Calculated properties

Q: What does PBE+U give for tetragonal CsRbNi2F8 (P4/nmm, tetragonal)?
A: The lattice parameter along the a axis is 7.713 Å and the c is 6.340 Å.

Task: estimate the PBEsol result for monoclinic MgCd3Zn4O8 (Cm, monoclinic).
Answer: lattice parameter along the a axis 11.85 Å, lattice parameter b 6.705 Å, c 5.329 Å, theoretical density 5.893 g/cm^3, mean nearest-neighbour distance 2.002 Å and lattice angle β of the conventional cell 90.46 °

Task: estimate the PBEsol result for Pb2SeTe (Pmc21) (+3% biaxial strain in the (100) plane).
Answer: lattice parameter along the a axis 4.352 Å, lattice parameter b 4.573 Å, c 13.08 Å, theoretical density 7.921 g/cm^3, mean nearest-neighbour distance 2.989 Å and shortest Te–neighbor distance in the first coordination shell 3.128 Å

Q: What does PBEsol give for TiNbRu2 (Fm-3m)?
A: The lattice parameter along the a axis is 6.187 Å, the theoretical density is 9.619 g/cm^3, the mean nearest-neighbour distance is 2.679 Å, the shortest Nb–neighbor distance in the first coordination shell is 2.679 Å and the longest Nb bond length in the first coordination shell is 2.679 Å.

Task: estimate the rev-vdW-DF2 result for h-boron nitride (P63/mmc, hexagonal) (uniaxial [0001] strain of -2.4%).
Answer: lattice parameter along the a axis 2.510 Å, c 6.390 Å, theoretical density 2.364 g/cm^3, mean nearest-neighbour distance 1.449 Å, shortest N–neighbor distance in the first coordination shell 1.449 Å and longest N bond length in the first coordination shell 1.449 Å
Experimentally, unstrained BN (hexagonal, P63/mmc) has a = 2.5, c = 6.66 Å (298 K) and a density of 2.29 g/cm³.

Task: estimate the PBE result for rhombohedral In2AlGaO6 (R3, rhombohedral).
Answer: lattice parameter along the a axis 5.265 Å, c 13.80 Å, theoretical density 6.353 g/cm^3, mean nearest-neighbour distance 1.976 Å, shortest Ga–neighbor distance in the first coordination shell 1.967 Å and longest Ga bond length in the first coordination shell 2.138 Å

Task: estimate the PBEsol result for monoclinic Zr4Co2In5 (P2/m, monoclinic).
Answer: lattice parameter along the a axis 7.434 Å, lattice parameter b 3.254 Å, c 8.955 Å, theoretical density 8.131 g/cm^3, mean nearest-neighbour distance 2.685 Å and lattice angle β of the conventional cell 94.89 °

Q: What does PBE+U give for Rb4SrMn3F12 (R-3m)?
A: The lattice parameter along the a axis is 6.339 Å and the c is 32.61 Å.

Task: estimate the PBEsol result for cubic SnSiO4 (F-43m, cubic) (at a pressure of 2 GPa).
Answer: lattice parameter along the a axis 8.094 Å, theoretical density 2.641 g/cm^3, mean nearest-neighbour distance 1.661 Å, shortest O–neighbor distance in the first coordination shell 1.615 Å, longest O bond length in the first coordination shell 1.615 Å and relative volume variation -1.736 %

Task: estimate the r²SCAN result for Cs2AgBiCl6 double perovskite (Fm-3m).
Answer: lattice parameter along the a axis 10.81 Å, theoretical density 4.187 g/cm^3, mean nearest-neighbour distance 2.921 Å, shortest Cl–neighbor distance in the first coordination shell 2.695 Å and longest Cl bond length in the first coordination shell 2.708 Å
Measurements on it find a = 10.793 Å (cubic double perovskite, single crystal, 298 K, single-crystal X-ray diffraction).

Q: What does r²SCAN give for rhombohedral thallium bismuth selenide (R-3m, rhombohedral) (at a pressure of 3 GPa)?
A: The lattice parameter along the a axis is 4.201 Å, the c is 22.20 Å, the theoretical density is 8.389 g/cm^3, the mean nearest-neighbour distance is 2.994 Å, the shortest Se–neighbor distance in the first coordination shell is 2.933 Å and the longest Se bond length in the first coordination shell is 3.176 Å.
Experiment gives TlBiSe2 (R-3m) at ambient pressure a = 4.25, c = 22.3 Å (x-ray diffraction).

Task: estimate the PBE result for GaAlAsSb (P3m1) (+0.5% uniaxial strain along [1-100]).
Answer: lattice parameter along the a axis 4.242 Å, c 20.72 Å, theoretical density 4.544 g/cm^3, mean nearest-neighbour distance 2.556 Å, shortest Al–neighbor distance in the first coordination shell 2.492 Å and longest Al bond length in the first coordination shell 2.691 Å

Task: estimate the PBE result for trigonal Ba2MnSnO6 (P-3m1, trigonal).
Answer: lattice parameter along the a axis 5.896 Å, c 5.273 Å, theoretical density 5.692 g/cm^3, mean nearest-neighbour distance 2.137 Å, shortest Sn–neighbor distance in the first coordination shell 2.105 Å and longest Sn bond length in the first coordination shell 2.105 Å

Task: estimate the LDA result for hexagonal CoSb6Te2 (P-62m, hexagonal).
Answer: lattice parameter along the a axis 8.233 Å, c 3.846 Å, theoretical density 7.683 g/cm^3, mean nearest-neighbour distance 2.866 Å, shortest Te–neighbor distance in the first coordination shell 3.277 Å and longest Te bond length in the first coordination shell 3.311 Å

Q: What does PBE give for Dy2CrBC (Pnma)?
A: The lattice parameter along the a axis is 6.421 Å, the lattice parameter b is 5.132 Å and the c is 10.24 Å.

Q: What does PBE+D3(BJ) give for rhombohedral bismuth telluride (R-3m, rhombohedral) ((0001) in-plane biaxial strain of -0.5%)?
A: The lattice parameter along the a axis is 4.361 Å, the c is 30.30 Å, the theoretical density is 7.992 g/cm^3, the mean nearest-neighbour distance is 3.098 Å, the shortest Te–neighbor distance in the first coordination shell is 3.064 Å and the longest Te bond length in the first coordination shell is 3.233 Å.
Experimentally, unstrained Bi2Te3 (tellurobismuthite, R-3m) has a density of 7.642 g/cm³. Experimentally, unstrained Bi2Te3 (trigonal, R-3m) has a = 4.38 Å.

Task: estimate the r²SCAN result for orthorhombic Hf2Ni3Si4 (Cmce, orthorhombic) ((001) in-plane biaxial strain of +3%).
Answer: lattice parameter along the a axis 5.301 Å, lattice parameter b 13.98 Å, c 6.689 Å, theoretical density 8.650 g/cm^3, mean nearest-neighbour distance 2.417 Å and shortest Ni–neighbor distance in the first coordination shell 2.305 Å

Task: estimate the r²SCAN result for orthorhombic YSc2InN4 (Pmm2, orthorhombic) ((001) in-plane biaxial strain of +2%).
Answer: lattice parameter along the a axis 3.357 Å, lattice parameter b 4.754 Å, c 6.505 Å, theoretical density 5.593 g/cm^3, mean nearest-neighbour distance 2.300 Å and shortest In–neighbor distance in the first coordination shell 2.359 Å

Task: estimate the PBE result for tetragonal CuCdS2 (P-4m2, tetragonal) (at a pressure of 4 GPa).
Answer: lattice parameter along the a axis 3.901 Å, c 5.376 Å, theoretical density 4.872 g/cm^3, mean nearest-neighbour distance 2.318 Å, shortest Cu–neighbor distance in the first coordination shell 2.261 Å and longest Cu bond length in the first coordination shell 2.261 Å

Task: estimate the PBE+D3(BJ) result for monoclinic zirconium tetrachloride (P2/c, monoclinic) ((001) in-plane biaxial strain of -2.4%).
Answer: lattice parameter along the a axis 6.174 Å, lattice parameter b 7.229 Å, c 6.231 Å, theoretical density 2.901 g/cm^3, mean nearest-neighbour distance 2.394 Å and shortest Zr–neighbor distance in the first coordination shell 2.324 Å
As measured, ZrCl4 (P2/c) has a = 6.361, b = 7.407, c = 6.256 Å (X-ray diffraction, on the paper's own axes). As measured, unstrained ZrCl4 (P2/c) has a density of 2.8 g/cm³ (298 K).

Task: estimate the PBEsol result for SnS2 (Fd-3m) (-1.6% uniaxial strain along [111]).
Answer: lattice parameter along the a axis 10.32 Å, theoretical density 4.420 g/cm^3, mean nearest-neighbour distance 2.565 Å, shortest Sn–neighbor distance in the first coordination shell 2.561 Å, longest Sn bond length in the first coordination shell 2.576 Å and mean transverse strain ε_trans 0.294 %
As measured, unstrained SnS2 (P-3m1) has a density of 4.5 g/cm³ (288 to 298 K).

Q: What does PBE give for rhombohedral Mg2TiGeO6 (R3, rhombohedral) ((0001) in-plane biaxial strain of +0.8%)?
A: The lattice parameter along the a axis is 5.103 Å, the c is 13.85 Å, the theoretical density is 4.227 g/cm^3, the mean nearest-neighbour distance is 1.925 Å, the shortest Ge–neighbor distance in the first coordination shell is 1.875 Å and the longest Ge bond length in the first coordination shell is 2.026 Å.

Q: What does r²SCAN give for monoclinic CdSnGe2O7 (C2, monoclinic) ((001) in-plane biaxial strain of -2.4%)?
A: The lattice parameter along the a axis is 6.746 Å, the lattice parameter b is 8.461 Å, the c is 4.970 Å, the theoretical density is 5.827 g/cm^3, the mean nearest-neighbour distance is 1.812 Å and the shortest Sn–neighbor distance in the first coordination shell is 2.035 Å.

Task: estimate the PBE result for Cu2MnGaSe4 (I-4) (-1.6% biaxial strain in the (001) plane).
Answer: lattice parameter along the a axis 5.541 Å, c 11.61 Å, theoretical density 5.289 g/cm^3, mean nearest-neighbour distance 2.425 Å, shortest Cu–neighbor distance in the first coordination shell 2.412 Å and longest Cu bond length in the first coordination shell 2.418 Å